Calculated properties

* ordered Hf0.5Ti0.5O2(001) (P2/c), 10.1-Å-thick slab: hybrid DFT (HSE06) calculated E_gap 3.81 eV; vs expt.: Hf0.5Ti0.5O2 (orthorhombic, Pbcn): optical gap 3.42 eV (film, annealed, indirect allowed transition, XPS Hf:Ti 0.38:0.62, optical absorption)
* S2SeTe2Zn5(010) (Imm2), 4.1-Å-thick slab: DFT (PBE) calculated E_gap 1.66 eV
* zincblende CdTe(110) (F-43m), 11.4-Å-thick slab: HSE06@PBE calculated E_gap 2.01 eV; vs expt.: bulk CdTe (cubic, F-43m): band gap 1.45 eV
* K3P(0001) (P63/mmc), 20.3-Å-thick slab: DFT (PBEsol) calculated E_gap 0.23 eV
* Br6IrTi (C2/c): hybrid DFT (HSE06) calculated E_gap 2.07 eV
* SSiZr (P4/nmm): MS2 calculated E_gap 0.00 eV; vs expt.: band gap 0 eV (tetragonal layered, metallic, no gap)
* beta-quartz GeO2: HSE03 calculated E_gap 5.10 eV; vs expt.: GeO2 (rutile, P42/mnm): band gap 4.68 eV
* zinc blende ZnS (F-43m): HSE06@PBE calculated E_gap 3.56 eV; vs expt.: band gap 3.68 eV (zincblende, 300 K)
* Al6As8GaIn (Imm2): DFT (PBE) calculated E_gap 1.08 eV
* Sb2Se3 (Pnma): HSEsol (remark: doubtful: the k-points may have missed a band edge, or a crossing of bands) calculated E_gap 1.23 eV; vs expt.: band gap 1.2 eV (orthorhombic, 0 K, approximate)
* PbSe3Sn, 2D form: hybrid DFT (HSE06) calculated E_gap 0.00 eV
* WMoSTe3 (Cm): HSE06@PBE calculated E_gap 0.96 eV
* GaBP2 (P-4m2): GLLB-SC calculated E_gap 0.73 eV
* wurtzite AlP (P63mc), (10-10) surface, 6.7 Å film: DFT (r2SCAN) calculated E_gap 2.19 eV; vs expt.: bulk AlP (zincblende, F-43m): band gap 2.42 eV (300 K, indirect)
* SiTe2 (I-42d), (110) surface, 6.7 Å film: PBE0@PBE calculated E_gap 2.26 eV
* Ge2N4Si (P21/m): HSE06@PBE calculated E_gap 4.52 eV